{"compound": "rhombohedral Ge1 I3 Tl1", "space_group": "R-3", "method": "DFT-PBEsol", "remark": "without LO-TO splitting", "highest zone-center phonon frequency [cm-1]": 145}
{"compound": "monoclinic Cd3 Pb1 S4", "space_group": "Cm", "system": "+3% isotropic strain within the (100) plane", "method": "DFT-PBEsol", "remark": "without LO-TO splitting", "highest zone-center phonon frequency [cm-1]": 297}
{"compound": "tetragonal Ga1 Pd8", "space_group": "I4/mmm", "method": "DFT (r2SCAN)", "remark": "without LO-TO splitting", "highest zone-center phonon frequency [cm-1]": 210}
{"compound": "B2 PdAl", "system": "(001)-plane biaxial strain: +2.4%, cell clamped out of plane", "method": "DFT-PBEsol", "remark": "without LO-TO splitting", "highest zone-center phonon frequency [cm-1]": 209}
{"compound": "L12 Fe3Ge", "system": "[111] axis strained uniaxially by -3%", "method": "DFT (r2SCAN)", "remark": "without LO-TO splitting", "highest zone-center phonon frequency [cm-1]": 311}
{"compound": "tetragonal O (oxygen)", "space_group": "P42/mnm", "method": "HSE06+D3(BJ)", "remark": "without LO-TO splitting", "highest zone-center phonon frequency [cm-1]": 1696}
{"compound": "orthorhombic B4 V1 Zr2", "space_group": "Immm", "system": "+2.4% isotropic strain within the (001) plane", "method": "DFT-PBEsol", "remark": "without LO-TO splitting", "highest zone-center phonon frequency [cm-1]": 884}
{"compound": "orthorhombic Ba1 Cu1 Se3 Y1", "space_group": "Cmcm", "system": "-3% isotropic strain within the (001) plane", "method": "DFT-PBEsol", "remark": "without LO-TO splitting", "highest zone-center phonon frequency [cm-1]": 214}
{"compound": "zinc-blende aluminum arsenide", "space_group": "F-43m", "system": "-1.5% isotropic strain within the (001) plane", "method": "DFT-PBEsol", "remark": "without LO-TO splitting", "highest zone-center phonon frequency [cm-1]": 362, "experimental value": "unstrained AlAs (zinc blende, F-43m): highest zone-centre phonon 363 cm⁻¹ (Raman)"}
{"compound": "hexagonal In1 N1 Zr2", "space_group": "P63/mmc", "system": "-1.5% isotropic strain within the (0001) plane", "method": "PET-OMat-S (machine-learned potential)", "remark": "without LO-TO splitting", "highest zone-center phonon frequency [cm-1]": 520}
{"compound": "tetragonal Cd1 Hf1 Pd6", "space_group": "P4/mmm", "system": "lattice parameters set to HfPd6In values", "method": "DFT-PBEsol", "remark": "without LO-TO splitting", "highest zone-center phonon frequency [cm-1]": 203}
{"compound": "cubic Mo3 Ti1", "space_group": "Fm-3m", "method": "DFT-PBEsol", "remark": "without LO-TO splitting", "highest zone-center phonon frequency [cm-1]": 299}
{"compound": "rhombohedral NiSnO3 (nickel stannate)", "space_group": "R3c", "method": "DFT-PBEsol", "remark": "not the ground state; without LO-TO splitting", "highest zone-center phonon frequency [cm-1]": 647}
{"compound": "cubic Cd8 Ni3 Pd1", "space_group": "Pm-3m", "system": "lattice parameters set to Ni3PdIn8 values", "method": "DFT-PBEsol", "remark": "without LO-TO splitting", "highest zone-center phonon frequency [cm-1]": 182}
{"compound": "tetragonal Ga6 In1 Zn1", "space_group": "P4/mmm", "method": "DFT-PBEsol", "remark": "without LO-TO splitting", "highest zone-center phonon frequency [cm-1]": 158}
{"compound": "orthorhombic Br2 Li1 Rb1", "space_group": "Immm", "system": "at a pressure of 1.5 GPa", "method": "DFT-PBEsol", "remark": "without LO-TO splitting", "highest zone-center phonon frequency [cm-1]": 401}